DFT results

Crystal; Symmetry; System; Method; Remark; Refraction index; Birefringence Δn; lab value
stibiocolumbite (NbSbO4); -; -; DFT (PBEsol); of the electrons alone, at long wavelengths; 2.52; 0.0662; refractive index 2.3977 (stibiocolumbite, single crystal, at 589 nm, least principal value)
paraelectric antimony sulfoiodide; -; geometry from r2SCAN plus rVV10 nonlocal correlation; r²SCAN+rVV10 with independent particles and HSE06's gap, at long wavelengths; -; 3.08; 0.627; SbSI (phase not stated): refractive index 2.7 (least principal value)
Ca2AlTaO6 (calcium aluminum tantalum oxide); P2_1/c; -; HSE06 hybrid DFT; of the electrons alone, at long wavelengths; 1.95; 0.0119; -
rock-salt barium sulfide; Fm-3m; geometry from r2SCAN plus rVV10 nonlocal correlation; r²SCAN with spin-orbit coupling, by independent particles and with the shift to HSE06's gap, at 589 nm; -; 2.19; 0.000; refractive index 2.155 (at 589 nm, 298 K)
B1 cesium fluoride; -; -; B3LYP; of the electrons alone, at long wavelengths; 1.47; 0.000; refractive index 1.477 (cubic, single crystal, at 589 nm, 298 K)
BaFeF4; Cmc21; -; DFT (PBEsol); of the electrons alone, at long wavelengths; 1.73; 0.101; -
orthoferrite ytterbium ferrite; -; -; PBE0; of the electrons alone, at long wavelengths; 2.24; 0.0407; size of the birefringence 0.042 (orthorhombic perovskite, at 633 nm)
beryl (Be3Al2Si6O18); -; -; HSE06 hybrid DFT; of the electrons alone, at long wavelengths; 1.55; 0.00297; refractive index 1.58 (beryl, single crystal, at 589 nm), size of the birefringence 0.006 (beryl, aquamarine and emerald)
Sr3Cr2O8 (strontium chromium oxide); R-3m; r2SCAN+U relaxed structure; r²SCAN+U with independent particles and HSE06's gap, at long wavelengths; -; 2.03; 0.0678; -
dolomite (calcium magnesium carbonate); -; -; r2SCAN meta-GGA; of the electrons alone, at long wavelengths; 1.63; 0.172; refractive index 1.62 (dolomite, single value for birefringent mineral), size of the birefringence 0.185 (dolomite, at 589 nm)
rock-salt RbI; Fm-3m; -; BLYP; of the electrons alone, at long wavelengths; 1.61; 0.000; refractive index 1.608 (at 10000 nm)
bismuth oxyselenide (Bi2O2Se); I4/mmm; with r2SCAN cell and atomic positions; DFT (PBEsol); on the structure from r²SCAN, of the electrons alone, at long wavelengths; 3.59; 0.516; -
alpha-tin monosulfide; Pnma; -; BLYP; of the electrons alone, at long wavelengths; 2.65; 0.472; SnS (Pnma): refractive index 3.6 (single crystal, doped, infrared reflectivity)
ilmenite cobalt titanate; -; -; B3LYP; of the electrons alone, at long wavelengths; 2.30; 0.187; -
perovskite potassium cobalt fluoride; Pm-3m; r2SCAN+U relaxed structure; r²SCAN+U with independent particles and r²SCAN+U's gap, at 589 nm; -; 1.55; 0.00203; refractive index 1.468 (powder, at 589 nm, grain immersion)
BaLa2ZnO5; I4/mcm; -; DFT (PBEsol); of the electrons alone, at long wavelengths; 2.21; 0.0285; -
PbHfO3; Pbam; on the r2SCAN+D4 structure; r2SCAN meta-GGA; of the electrons alone, at long wavelengths; 2.36; 0.0408; -
beta-Bi2Mo2O9; -; -; HSE06+D3; "D3 may have made this false; of the electrons alone, at long wavelengths"; 2.17; 0.0439; -
perovskite BaZrS3; Pnma; -; BLYP; of the electrons alone, at long wavelengths; 2.99; 0.0298; -
GdCOB (Ca4GdO(BO3)3); Cm; with r2SCAN cell and atomic positions; HSE06 hybrid DFT; on the structure from r²SCAN, of the electrons alone, at long wavelengths; 1.71; 0.0359; size of the birefringence 0.033 (single crystal, at 1064 nm)
cubic spinel cadmium chromite; -; r2SCAN+U relaxed structure; r²SCAN+U with independent particles and HSE06's gap, at long wavelengths; -; 2.09; 0.000; -
boron carbide (B4C); Cm; -; B3LYP; of the electrons alone, at long wavelengths; 2.51; 0.0383; B4C (trigonal, R-3m): refractive index 3.231 (at 589 nm)
indium(I) bromide (InBr); Cmcm; geometry from r2SCAN plus rVV10 nonlocal correlation; DFT (PBEsol); on the structure from r²SCAN+rVV10, of the electrons alone, at long wavelengths; 2.89; 0.376; -
Ba3Sr2Ti5O15 (barium strontium titanium oxide); C2/m; -; PBE0; of the electrons alone, at long wavelengths; 2.30; 0.00338; Ba0.6Sr0.4TiO3 (alloy, Pm-3m): refractive index 2.25 (film, at 800 nm, Mn-doped)
LiF; Fm-3m; -; B3LYP; of the electrons alone, at long wavelengths; 1.40; 0.000; refractive index 1.3832 (at 1500 nm, 296.75 K)
ZrTe3O8; Ia-3; -; PBE+D3; of the electrons alone, at long wavelengths; 2.23; 0.000; -
chalcopyrite CdSiAs2; I-42d; -; PBE0; of the electrons alone, at long wavelengths; 3.21; 0.0191; -
strontium yttrium niobate (Sr2YNbO6); P2_1/c; -; DFT (PBEsol); of the electrons alone, at long wavelengths; 2.16; 0.0126; -
o-terbium manganite; -; using r2SCAN+D4 cell and atomic positions; HSE06 hybrid DFT; on the structure from r²SCAN+D4, of the electrons alone, at long wavelengths; 2.22; 0.0913; -
chalcopyrite copper gallium sulfide; I-42d; with r2SCAN cell and atomic positions; r²SCAN with independent particles and HSE06's gap, at 589 nm; -; 2.81; 0.0185; refractive index 2.67 (chalcopyrite), size of the birefringence 0.0057 (ne < no)
fluorite-type SrCl2; Fm-3m; on the r2SCAN+rVV10 structure; r²SCAN+rVV10 with independent particles and HSE06's gap, at long wavelengths; -; 1.69; 0.000; refractive index 1.65 (at 589 nm)
LiAl(PO4)(OH); P-1; on the r2SCAN+rVV10 structure; r2SCAN meta-GGA; of the electrons alone, at long wavelengths; 1.63; 0.0292; refractive index 1.613 (montebrasite, at 589 nm, least principal value)